Simulation summary

With HSEsol, we obtain for Se_P in Ba2ScP2 (#15) (1 in every 12 substituted) a near-Fermi-level density of states (DOS, window half-width ≈ 0.4 eV) of 0.523 states/eV per atom.
Calculations on alpha-SrSiO3 (C2/c) with HSE06 hybrid DFT yield a computed largest E_g near the Fermi energy of 6.421 eV and a computed gap between the highest occupied and lowest unoccupied levels of 6.421 eV.
Calculations on a neutral Li interstitial in Cd2BiAsO6 (Cmc21) (40-atom cell) with HSE06 hybrid DFT yield a computed largest E_g near the Fermi energy of 3.397 eV and a computed gap between the highest occupied and lowest unoccupied levels of 0.000 eV.
With DFT-LDA, we obtain for a Ni2CuAl(100) slab (#119) (7.1 Å thick film) a near-Fermi-level density of states (DOS, window half-width ≈ 0.2 eV) of 0.739 states/eV per atom.
Calculations on a nanosheet of Ac2SiBr2 (#164) (1L nanosheet) with HSE06+D3(BJ) yield a VBM depth below vacuum of 4.93 eV.
Calculations on a TaNi3(0001) slab (#194) (8.5 Å thick film) with LDA (VWN) (remark: doubtful: it includes the strain energy of another functional's geometry) yield a surface energy σ of 2.60 J/m2.
Experimentally, Zr3Fe (Cmcm) has a volume of 20.09 Å³/atom (diffraction). With r2SCAN meta-GGA, we obtain for Zr3Fe (Cmcm) an atomic volume of 19.9 Å³/atom.
With HSE06 hybrid DFT, we obtain for a CoCuSn6(10-10) slab (#148) (5.3 Å thick film) a computed electronic band gap of 0.00 eV.